With vdW-DF2, we obtain for monoclinic Pb₇O₄(BO₃)Br₃ in C2/c a lattice constant a of 17.183 Å, a lattice constant b of 9.216 Å, a lattice constant c of 22.315 Å and a cell angle β of 97.57 degrees.

With vdW-DF2, we obtain for spinel-type K₂Zn(CN)₄ a calculated band gap of 6.03 eV.

Experiment gives RbBO2 (R-3c) a formation enthalpy of -2.516 eV/atom (298 K). Calculations on rhombohedral RbBO₂ in R3̄c with BLYP yield an energy of formation of -2.39 eV per atom.

With r2SCAN+D4, we obtain for half-Heusler TiPtSn an energy of formation of -0.94 eV per atom.

Experimentally, CeB6 (Pm-3m) has a = 4.141 Å (CaB6 type, single crystal, slightly off-stoichiometric, mean Ce0.99B6 or CeB5.84, X-ray diffraction). With DFT (PBEsol), we obtain for cubic CeB₆ in Pm3̄m a lattice constant a of 4.090 Å.

When Co2TiSi (Fm-3m) is measured, the net moment is 0.49 μB/atom (at 5 K, by SQUID magnetometry, on a polycrystal). With revPBE+D3, we obtain for full-Heusler Co₂TiSi a net moment of 0.50 μB per atom.

As measured, ErAu2 (I4/mmm) has a volume of 19.94 Å³/atom (diffraction). With HSEsol, we obtain for tetragonal ErAu₂ in I4/mmm a volume of 19.6 Å³ per atom.

In the lab, Na2ZnGe2Se6 (I4/mcm) shows a volume of 25.62 Å³/atom (293 K, diffraction). With hybrid DFT (HSE06), we obtain for tetragonal Na₂ZnGe₂Se₆ in I4/mcm a volume of 27.1 Å³ per atom.

Calculations on tetragonal BaMn₂P₂ in I4/mmm with r2SCAN0 yield an energy of formation of -1.12 eV per atom.

Calculations on benitoite-type BaTiSi₃O₉ with AM05 yield a calculated band gap of 3.27 eV.

When ZnSe (F-43m) is measured, the C44 is 44.1 GPa (cubic ZnS structure). Calculations on zinc-blende ZnSe in F4̄3m with MS2 yield an elastic constant C33 of 90.7 GPa, an elastic constant C44 of 40.3 GPa and an elastic constant C66 of 40.3 GPa.

As measured, Ga2S3 (Cc) has a cohesive energy of 3.92 eV per atom (heats of formation). Calculations on α′-Ga₂S₃ in Cc with r2SCAN+rVV10 yield a cohesive energy of 3.87 eV per atom.

Experimentally, InPS4 (I-4) has a volume of 23.87 Å³/atom (diffraction). With rev-vdW-DF2, we obtain for tetragonal InPS₄ in I4̄ a volume of 24.2 Å³ per atom.

As measured, InN (P63mc) has a formation enthalpy of -4.8 kcal/mol (298 K). With BEEF-vdW, with its ensemble's spread, we obtain for wurtzite InN in P6₃mc an energy of formation of 0.15 eV per atom.

Calculations on LiSrAlF6 in P-31c with DFT (PBEsol) yield an elastic constant C33 of 101 GPa, an elastic constant C44 of 43.8 GPa and an elastic constant C66 of 31.1 GPa.

When RbH2PO4 (Fdd2) is measured, the volume is 13.04 Å³/atom (diffraction). With revTPSS, we obtain for tetragonal RbH₂PO₄ in I4̄2d a volume of 13.5 Å³ per atom.

With LAK, we obtain for tetragonal La₃Si₂ in P4/mbm a net moment of 0.14 μB per atom.

Experimentally, Eu3Sb4S9 (Pnma) has a = 16.495, b = 4.031, c = 23.843 Å (diffraction, on the paper's own axes). Calculations on orthorhombic Eu₃Sb₄S₉ in Pnma with r2SCANh yield a lattice constant a of 16.497 Å, a lattice constant b of 3.965 Å and a lattice constant c of 24.231 Å.

In the lab, Si (Fd-3m) shows an electronic permittivity of 12. With DFT (r2SCAN), we obtain for diamond cubic Si in Fd-3m an electronic permittivity of 11.7.

As measured, LiCl (Fm-3m) has a zone-centre TO phonon of 191 cm⁻¹ (infrared reflectivity oscillator fit). With hybrid DFT (HSE06), we obtain for rock-salt LiCl in Fm3̄m a TO phonon at Γ of 175 cm⁻¹.

In the lab, CrCl3 (P3212) shows a volume of 22.60 Å³/atom (diffraction). With hybrid DFT (HSE06), we obtain for monoclinic CrCl₃ a volume of 26.4 Å³ per atom.

With DD-r2SCANH with spin-orbit coupling, we obtain for Cs2AgInCl6 double perovskite in Fm-3m (on the r2SCAN+rVV10 structure) a calculated band gap of 3.79 eV.

With vdW-DF2, we obtain for AlB2-type TaB2 in P6/mmm an elastic constant C33 of 304 GPa, an elastic constant C44 of 168 GPa and an elastic constant C66 of 209 GPa.

With PBE0, we obtain for V₂GeC MAX phase an elastic constant C33 of 367 GPa, an elastic constant C44 of 193 GPa and an elastic constant C66 of 88.3 GPa.